| Formula | Symmetry | Case | Method | Remark | Result | measured |
|---|---|---|---|---|---|---|
| cinnabar (mercury sulfide) | - | - | LDA (VWN) | - | electron band mass 0.85 mₑ | HgS (β, F-43m): electron mass = 0.028 m_e |
| Mg2CdZnO4 | Cm | - | HSEsol | - | computed smallest valence-to-conduction band gap at the same k-point 2.771 eV | - |
| gallium nitride | - | +0.8% biaxial strain parallel to (101̄0) | GFN1-xTB (tight binding) | - | lowest ω_opt(Γ) (< 0 if imaginary) 97.59 cm-1 | - |
| Cr2OSeI2 | Pmm2 | - | DFT-LDA | - | near-Fermi-level density of states (DOS, window half-width ≈ 0.2 eV) 0.466 states/eV per atom; spin polarization near E_F 96.98 %; largest atomic spin magnetic moment 2.946 μB | - |
| fluorite-type cobalt disilicide | - | -2.25% biaxial strain parallel to (111) | AM05 | - | near-Fermi-level density of states (DOS, window half-width ≈ 0.2 eV) 0.330 states/eV per atom; average electron speed at the Fermi level 7.588 10⁵ m/s | - |
| Zr₂Hf₂C₃P | R3̄m, rhombohedral | - | PET-MAD-S 1.6 (machine-learned potential) | - | ΔE_f -1.2 eV per atom | - |
| tin monoxide | Cmce, orthorhombic | - | r2SCAN+rVV10 | - | hole eff. mass (directional harmonic avg.) 0.729 mₑ | - |
| MnCoPdNi | Pmm2 | -3% biaxial strain in the (001) plane | GGA-PBE | - | net spin moment 1.6 Bohr magnetons per atom | - |
| ordered MoS₁.₅Se₀.₅ | P3m1, trigonal | +1% [11̄00] uniaxial strain | PBE+D3(BJ) | - | unit-cell edge length a 3.201 Å; c-axis length 12.21 Å; density 5.657 g/cm3; mean nearest-neighbour distance 2.421 Å; minimum distance from Mo to its nearest neighbors 2.397 Å; longest Mo–neighbour distance in the first coordination sphere 2.526 Å | - |
| CoCrSb₄ | P2/m, monoclinic | - | GGA-PBE | - | D(E_F) 0.418 states/eV per atom; spin polarization near E_F -53.11 %; largest atomic spin magnetic moment 1.943 μB | - |
| WVSeTe3 | P3m1 | on the lattice of WMoSeTe3 | rev-vdW-DF2 | - | mean nearest-neighbour distance 2.650 Å; mean bond length between the V site and its 6 nearest neighbours 2.608 Å | - |
| Zr₃O | R32, rhombohedral | -3% [112̄0] uniaxial strain | DFT-LDA | - | unit-cell edge length a 5.565 Å; c-axis length 30.89 Å; density 7.132 g/cm3; mean nearest-neighbour distance 2.209 Å; minimum distance from Zr to its nearest neighbors 2.195 Å; longest Zr–neighbour distance in the first coordination sphere 2.256 Å | - |
| CoMn₃Si₄ | R3, rhombohedral | -2% [0001] uniaxial strain | GGA-PBE | - | near-Fermi-level density of states (DOS, window half-width ≈ 0.2 eV) 0.617 states/eV per atom; spin polarization near E_F -21.27 %; largest atomic spin magnetic moment 0.664 μB; energy relative to the unstrained structure 4.972 meV/atom; uniaxial stress (tension positive) -6.988 GPa | - |
| ordered Ge₀.₇₅Si₀.₂₅ | R3m, rhombohedral | under +3.6% shear between [0001] and [112̄0] | GFN1-xTB (tight binding) | without LO-TO splitting | highest Γ-point phonon frequency 327 cm-1 | - |
| Ti₃NbO₈ | Immm, orthorhombic | -0.5% biaxial strain parallel to (001) | PET-OMat-S (machine-learned potential) | - | volume 11 Å³ per atom | - |
| HgCdSSe | R3m, rhombohedral | - | PET-OMat-S (machine-learned potential) | - | ΔE_f -0.4 eV per atom | - |
| inverse spinel magnesium gallate | Imma, orthorhombic | +2.25% strain along the [001] axis, no transverse cell relaxation | PET-OMAD-S (machine-learned potential) | - | energy relative to the unstrained structure 4.337 meV/atom; uniaxial stress (tension positive) 5.895 GPa | - |
| Na3H6NbO7 | R3 | on the lattice of Na3H6VO7 | r²SCAN | - | computed energy band gap 5.2 eV | - |
| rocksalt vanadium nitride | - | - | PET-MAD-S 1.6 (machine-learned potential) | - | Voigt–Reuss–Hill shear modulus 108.6 GPa; VRH Young's modulus 288.9 GPa; C11 546.7 GPa; C12 151.2 GPa; C44 71.03 GPa; Poisson's ratio from the Hill-averaged bulk and shear moduli 0.330 | shear modulus = 142 GPa (NaCl type), Young's modulus = 357 GPa (NaCl type); VN (Fm-3m): C44 = 133 GPa (film, line-focus acoustic microscopy), Poisson's ratio = 0.256 (film, VRH average of measured elastic constants); VN (cubic, Fm-3m): C11 = 537 GPa (epitaxial single-crystal film on MgO(001), 2.6 um thick, SAW velocity directional variation), C12 = 142 GPa (epitaxial single-crystal film on MgO(001), 2.6 um thick, SAW velocity directional variation) |
| ZnSn₂MgO₄ | P4/nmm, tetragonal | under 2 GPa | PBE+D3(BJ) | - | unit-cell edge length a 3.853 Å; c-axis length 15.10 Å; density 5.793 g/cm3; mean nearest-neighbour distance 2.061 Å; minimum distance from O to its nearest neighbors 1.991 Å; longest O–neighbour distance in the first coordination sphere 2.244 Å | - |
| MnFeCoPt | Amm2 | - | GGA-PBEsol | doubtful: it includes the strain energy of another functional's geometry | ΔE_f 0.0 eV per atom | - |
| NbTaLi₂O₆ | R3, rhombohedral | +2% strain along the [0001] axis, no transverse cell relaxation | GGA-PBE | - | computed energy band gap 3.4 eV | - |
| Ge₅Si | P6̄2m, hexagonal | - | DFT-LDA | without LO-TO splitting | highest Γ-point phonon frequency 457 cm-1 | - |
| Ag₁₀MnBa₃ | Immm, orthorhombic | - | GGA-PBE | - | unit-cell edge length a 4.847 Å; b lattice parameter 9.884 Å; c-axis length 14.60 Å | - |